DFT results

barium metaniobate (BaNb₂O₆) [Pmma, #51], under biaxial strain of +2.4% in the (001) plane, other dimensions fixed by GGA-PBEsol (remark: doubtful: the result may have an error that comes from the set-up or the analysis) -> effective mass of electrons 0.63 m_0
CdHgSSe [P3m1, #156] by AM05 (remark: without LO-TO splitting) -> highest optical phonon frequency at Γ 245 1/cm
La₄PdPt₃Si₄ (lanthanum palladium platinum silicide) [P1, #1], P1 ordered phase by PBEsol+DMFT -> largest lasting magnetic moment of any d shell in the paramagnetic regime 0.005 μ_B, largest instantaneous d-electron local moment 0.741 μ_B, quasiparticle mass enhancement 1.001
C₂₀H₁₆Br₂ [P1̄, #2] by r²SCAN+D3(BJ)+SOC -> volume 10.3 Å^3/atom; vs measured: volume = 10.60 Å³/atom (133 K, diffraction)
C₆H₁₈N₈O₆S₂ [P1̄, #2] by LDA -> computed Eg 2.81 eV
PbAg₂SnS₄ (lead silver tin sulfide) [I222, #23] by LAK -> computed Eg 1.22 eV
Ir2Al3 [I4/mmm], on the lattice of Co2Al3 by GGA-PBEsol -> DOS within ~0.2 eV of EF 0.568 states/eV per atom
GeH2F2 [C2/m] by LDA (remark: doubtful: it relaxed to a cell whose proportions differ from the given one's by over 8%) -> volume 11.8 Å^3/atom
Cd₅BeS₃Se₃ [P3m1, #156] by r²SCAN -> effective mass of electrons 0.15 m_0
La-Cu-Au compound La₂Cu₂Au₃ [C2/m, #12], 3 GPa by rSCAN -> DOS within ~0.2 eV of EF 0.549 states/eV per atom
C₄F₁₂O₅Sb₂ [C2/c, #15], 3 GPa by rVV10 -> min. optical phonon freq. at Γ (imag. as negative) 36.52 1/cm
Cu-Sn compound Cu₅Sn [R32, #155] by r²SCAN -> volume 13.2 Å^3/atom